DFT results

According to DFT (LDA), Al$_6$Ru$_2$Mo (space group Fmmm, No. 69) has a D(E) averaged from about 0.2 eV below to about 0.2 eV above E$_F$ of 0.698 states/eV per atom.
At the DFT-HSE06 level, AgV$_7$ (space group I4/mmm, No. 139) (remark: doubtful: the average over energy may be far from the value at the Fermi level itself, and can even change the other way) shows a D(E) averaged from about 0.2 eV below to about 0.2 eV above E$_F$ of 0.705 states/eV per atom.
According to OFR2, PtNbS$_2$Se$_2$ (space group Pm, No. 6) (at 4 GPa) has a D(E) averaged from about 0.2 eV below to about 0.2 eV above E$_F$ of 0.460 states/eV per atom.
At the MS-PBEl level, cubic CuLaO$_3$ shows a D(E) averaged from about 0.2 eV below to about 0.2 eV above E$_F$ of 0.222 states/eV per atom.
At the DFT-HSE06 level, NiCoZr$_2$Si$_2$ (space group C2/m, No. 12) (-0.75% axial strain in the [100] direction) shows a D(E) averaged from about 0.2 eV below to about 0.2 eV above E$_F$ of 0.361 states/eV per atom, a strain energy of 0.735 meV/atom and a uniaxial stress (tension positive) of -2.227 GPa.
According to DFT (LDA), AlPt$_7$ (space group Fm$\bar{3}$m, No. 225) (remark: doubtful: the average over energy may be far from the value at the Fermi level itself, and can even change the other way) has a D(E) averaged from about 0.2 eV below to about 0.2 eV above E$_F$ of 1.093 states/eV per atom.
According to DFT-PBEsol, monoclinic NiNaO$_2$ has a D(E) averaged from about 0.2 eV below to about 0.2 eV above E$_F$ of 0.251 states/eV per atom, a Fermi velocity averaged over the Fermi surface of 1.375 10⁵ m/s, a spin polarization near E$_F$ of 87.05 % and a maximum atom-resolved spin moment of 0.701 Bohr magnetons. In experiments on NiNaO2 (C2/m), the ordered moment is 1 μB (monoclinic Jahn-Teller distorted layered structure, powder, for Ni, neutron diffraction).
According to rSCAN, zinc-blende NbN (space group F$\bar{4}$3m, No. 216) (at 1.5 GPa) has a D(E) averaged from about 0.2 eV below to about 0.2 eV above E$_F$ of 0.669 states/eV per atom and a Fermi velocity averaged over the Fermi surface of 3.892 10⁵ m/s.
According to DFT-PBEsol, Zn$_3$Au$_2$Sc$_2$ (space group C2/m, No. 12) (+2.4% (100) biaxial strain, out-of-plane dimension fixed) has a D(E) averaged from about 0.2 eV below to about 0.2 eV above E$_F$ of 0.520 states/eV per atom, a strain energy of 13.55 meV/atom and a mean biaxial stress (tension positive) of 5.195 GPa.
At the DFT-HSE06 level, Li3Ag2Cu (space group Amm2) (-2% biaxial strain in the (001) plane) shows a D(E) averaged from about 0.2 eV below to about 0.2 eV above E$_F$ of 0.267 states/eV per atom.
At the DFT-PBEsol level, UPdSb (space group P63/mmc) (remark: doubtful: this method may have relaxed the cell to another structure than the given one) shows a D(E) averaged from about 0.2 eV below to about 0.2 eV above E$_F$ of 1.324 states/eV per atom.
At the DFT (LDA) level, CdAg$_2$AuSc$_4$ (space group R$\bar{3}$m, No. 166) shows a D(E) averaged from about 0.2 eV below to about 0.2 eV above E$_F$ of 0.986 states/eV per atom.
At the r²SCAN+rVV10 level, MnCrF$_6$ (space group R$\bar{3}$, No. 148) (same cell size and shape as CrNiF$_6$) shows a D(E) averaged from about 0.2 eV below to about 0.2 eV above E$_F$ of 0.527 states/eV per atom, a spin polarization near E$_F$ of 100 % and a maximum atom-resolved spin moment of 3.469 Bohr magnetons.
At the BEEF-vdW level, In$_3$Te$_4$ (space group C2/m, No. 12) shows a D(E) averaged from about 0.2 eV below to about 0.2 eV above E$_F$ of 0.295 states/eV per atom.
At the r²SCAN+rVV10 level, Ni$_3$Co$_3$Ru (space group R3m, No. 160) (remark: doubtful: the average over energy may be far from the value at the Fermi level itself, and can even change the other way) shows a D(E) averaged from about 0.2 eV below to about 0.2 eV above E$_F$ of 1.125 states/eV per atom.
According to DFT-HSE06, Mo$_3$Ti$_5$ (space group P4/mmm, No. 123) (-0.75% axial strain in the [001] direction) has a D(E) averaged from about 0.2 eV below to about 0.2 eV above E$_F$ of 0.928 states/eV per atom.
According to BEEF-vdW, InNi$_4$La$_2$Si$_3$ (space group P$\bar{4}$m2, No. 115) (-3% axial strain in the [100] direction) has a D(E) averaged from about 0.2 eV below to about 0.2 eV above E$_F$ of 0.715 states/eV per atom, a strain energy of 5.475 meV/atom and a uniaxial stress (tension positive) of -3.135 GPa.
According to SCAN+rVV10, InCaF$_6$ (space group Fm$\bar{3}$m, No. 225) has a D(E) averaged from about 0.2 eV below to about 0.2 eV above E$_F$ of 1.756 states/eV per atom.
At the DFT-HSE06 level, FeLuGe$_2$ (space group Cmcm, No. 63) shows a D(E) averaged from about 0.2 eV below to about 0.2 eV above E$_F$ of 0.561 states/eV per atom.
At the DFT-r2SCAN level, NiCo$_3$Fe$_4$ (space group I4/mmm, No. 139) (same cell size and shape as Fe$_4$Ir$_3$Ni) shows a D(E) averaged from about 0.2 eV below to about 0.2 eV above E$_F$ of 0.976 states/eV per atom, a spin polarization near E$_F$ of -72.41 % and a maximum atom-resolved spin moment of 2.984 Bohr magnetons.
According to DFT-HSE06, MnTbSb$_2$ (space group P4/nmm, No. 129) has a D(E) averaged from about 0.2 eV below to about 0.2 eV above E$_F$ of 0.334 states/eV per atom, a spin polarization near E$_F$ of 22.72 % and a maximum atom-resolved spin moment of 6.164 Bohr magnetons.
According to rev-vdW-DF2, V$_2$WS$_4$Se$_2$ (space group P$\bar{6}$m2, No. 187) has a D(E) averaged from about 0.2 eV below to about 0.2 eV above E$_F$ of 0.487 states/eV per atom, a spin polarization near E$_F$ of -40.84 % and a maximum atom-resolved spin moment of 0.674 Bohr magnetons.
According to DFT-r2SCAN, Ta$_2$CN (space group P4/mmm, No. 123) has a D(E) averaged from about 0.2 eV below to about 0.2 eV above E$_F$ of 0.360 states/eV per atom, a Fermi velocity averaged over the Fermi surface of 9.896 10⁵ m/s and an energy relative to the P3m1 phase of -366.3 meV/atom.
At the DFT (LDA) level, NbRuCoTi (space group F-43m) (remark: not the ground state) shows a D(E) averaged from about 0.2 eV below to about 0.2 eV above E$_F$ of 1.039 states/eV per atom, a Fermi velocity averaged over the Fermi surface of 2.785 10⁵ m/s, a spin polarization near E$_F$ of 1.25 % and a maximum atom-resolved spin moment of 0.947 Bohr magnetons.